tantalum niobium nitride TaNbN2 (Amm2, orthorhombic), (100) face, 10.3 Å thick film; GGA-PBE; surface energy 3.0 J/m²
magnesium tantalum oxide MgTa2O6 (P42/mnm, tetragonal), (001) face, 4.6 Å thick film; GGA-PBE; ionization potential 7.5 eV
sodium lithium niobium oxide NaLiNb2O6 (R3, rhombohedral); SevenNet-l3i5 (machine-learned potential); energy of formation -2.4 eV per atom
Mg-Au compound Mg3Au (P63/mmc, hexagonal), (0001) face, 8.5 Å thick film; revPBE+D3(BJ); density of states within about 0.2 eV of the Fermi level 0.348 states/eV per atom
chromium manganese aluminum antimonide CrMnAlSb (P21, monoclinic), (001) face, 9.9 Å thick film; GGA-PBEsol; net moment 1.2 μB per atom
lead zirconium oxide PbZrO3 (Amm2, orthorhombic); GGA-PBE; lattice constant a 4.163 Å; lattice constant b 5.925 Å; lattice constant c 6.082 Å; density 7.670 g/cm³; mean distance to the nearest neighbour 2.110 Å; mean distance from Zr to its 6 nearest neighbours 2.124 Å [observed: a = 4.134, b = 5.89, c = 5.897 Å (diffraction, on the paper's own axes); PbZrO3 (Pbam): density = 8.3 g/cm³]
LiAuO (I4/mmm), (100) surface, 13.8 Å film; GGA-PBE; surface energy 1.6 J/m²
potassium aluminum fluoride KAlF4 (I-4m2, tetragonal); r²SCAN+rVV10; volume 15 Å³ per atom [observed: KAlF4 (P4/mbm): volume = 13.05 Å³/atom (diffraction)]
tetragonal YOF (P4/nmm), (100) surface, 7.6 Å film; GGA-PBEsol; ionization potential 5.4 eV
Ga3As2Sb (Imm2, orthorhombic), (010) face, 18.6 Å thick film; GGA-PBEsol; electron affinity 4.1 eV
tin platinum sulfide SnPt2S6 (P-31m, trigonal); r²SCAN+D3(BJ); lattice constant a 6.177 Å; lattice constant c 5.677 Å; density 6.207 g/cm³; mean distance to the nearest neighbour 2.409 Å; mean spacing of the layers 5.677 Å
Li4AlTaO6 (Amm2), (010) surface, 10.3 Å film; HSE06@PBE; calculated smallest direct gap 5.465 eV
tin fluoride SnF2 (P41212, tetragonal), (001) face, 10.6 Å thick film; HSE06@PBE; ionization potential 6.5 eV
yttrium nickel carbide YNiC2 (Amm2, orthorhombic); MACE-MPA-0 (machine-learned potential); volume 12 Å³ per atom
cesium rubidium fluoride CsRbF2 (R-3m, rhombohedral), (11-20) face, 8.4 Å thick film; r²SCAN (remark: doubtful: it includes the strain energy of another functional's geometry); surface energy 0.3 J/m²
GaAlP2 (R3m), N substituting for P (next to 3 Al and 1 P), 1 in 14; r²SCAN; substitution energy 0.1 eV
LiAg3 (P63/mmc); PET-MAD-S 1.6 (machine-learned potential); energy of formation -0.1 eV per atom
ThSc3As4 (Pm-3m); r²SCAN; volume 23 Å³ per atom
α-NaH2N (Fddd), neutral H vacancy, 32-atom cell; GGA-PBEsol; net spin moment of the cell 1 μB; largest spin moment on one atom 0.566 μB
monoclinic InGaO3 (C2/m), (100) surface, 6.4 Å film; GGA-PBE; electron affinity 4.9 eV
GeSiO4 (Cmmm, orthorhombic), (100) face, 6.1 Å thick film; r²SCAN; surface energy 1.1 J/m²
Ga4TeSe3 (P3m1, trigonal), Cl_{Se} defect (site 2 of 3), 1 of 12 replaced; PBE+D3(BJ) (remark: doubtful); calculated widest gap near the Fermi level 0.296 eV
TiSiO4 (P21, monoclinic), (001) face, 4.8 Å thick film; AM05; ionization potential 6.2 eV
TaWS2Se2 (P3m1, trigonal); LDA; density of states within about 0.4 eV of the Fermi level 0.369 states/eV per atom
manganese telluride MnTe (P63/mmc, hexagonal), Ni_{Mn} defect, 1 of 18 replaced; GGA-PBEsol; lattice constant a 3.999 Å; lattice constant c 6.152 Å; mean distance from the doped site to its 8 nearest neighbours 2.769 Å; change in volume per atom -1.631 %
magnesium cadmium zinc oxide MgCdZnO3 (P21/m, monoclinic); SevenNet-l3i5+D3(BJ) (machine-learned potential); lowest optical phonon at the zone centre (negative if imaginary) 93.97 cm⁻¹
WMo2S3Se3 (Cm, monoclinic), freestanding sheet, number of layers: 2; PBE+D3(BJ) (remark: doubtful); ionization potential 4.3 eV
Mo3Al3Si2Ge (C2, monoclinic); PET-OMat-S (machine-learned potential); energy of formation -0.4 eV per atom
cesium rubidium nickel fluoride CsRbNiF6 (F-43m, cubic), Ba_{Rb} defect, 1 of 4 replaced; GGA-PBEsol; lattice constant a 8.581 Å; mean distance from the doped site to its 12 nearest neighbours 2.880 Å; change in volume per atom -2.876 %
GeZrO4 (Cmmm), (010) surface, 10.0 Å film; r²SCAN+rVV10; ionization potential 7.2 eV
rammelsbergite (NiAs2), (100) face, 7.0 Å thick film; GGA-PBE; work function 4.8 eV
MnP-type PdSi, (001) face, 9.2 Å thick film; GGA-PBE; density of states within about 0.2 eV of the Fermi level 0.445 states/eV per atom